DFT results

| Crystal | Space group | Case | Theory | Result | experimental value |
|---|---|---|---|---|---|
| chalcopyrite As₂SiZn | - | - | DFT (PBEsol) | V/N 21.3 Å^3/atom | - |
| ordered ZnSe₀.₅Te₀.₅ | I4̄2d, No. 122 | - | hybrid DFT (HSE06) | theoretical smallest valence-to-conduction band gap at the same k-point 2.219 eV | ZnSe0.5Te0.5 (alloy, F-43m): band gap = 2.12 eV |
| CdCu₂S₂Se₂Si | Fmm2, No. 42 | external pressure of 1 GPa | SevenNet-l3i5 (machine-learned potential) | minimum optical phonon frequency ω_min at the Γ point (imaginary modes negative) 46.59 cm^-1 | - |
| ordered InP₀.₂₅Sb₀.₇₅ | R3m, No. 160 | - | PET-OMAD-S (machine-learned potential) | elastic tensor component C44 18.62 GPa; Poisson's ratio νH in the Hill approximation 0.302; theoretical Vickers hardness (Hv, empirical model) 3.111 GPa; longitudinal wave velocity of the polycrystalline aggregate 3.628 km/s; transverse elastic wave velocity in the polycrystal 1.931 km/s; θD from elastic constants 202.0 K | - |
| body-centered cubic Mo | - | +3% [001] uniaxial strain | DFT (PBEsol) | V/N 15.6 Å^3/atom | unstrained Mo (Im-3m): volume = 15.59 Å³/atom (diffraction) |
| Ba3PdO4 | I4/mmm | - | hybrid DFT (HSE06) | minimum optical phonon frequency ω_min at the Γ point (imaginary modes negative) -33.64 cm^-1 | - |
| Al₆AuBa₂Cu | R3̄m, No. 166 | - | PET-OMat-S (machine-learned potential) | G_Hill 20.34 GPa; aggregate Young's modulus Y (VRH) 54.32 GPa; elastic tensor component C11 88.02 GPa; elastic tensor component C12 48.05 GPa; elastic tensor component C13 31.47 GPa; elastic tensor component C33 96.27 GPa | - |
| ordered Zn₀.₂₅Hg₀.₇₅Se₀.₂₅Te₀.₇₅ | R3m, No. 160 | - | hybrid DFT (HSE06) | formation energy per atom -0.36 eV per atom | - |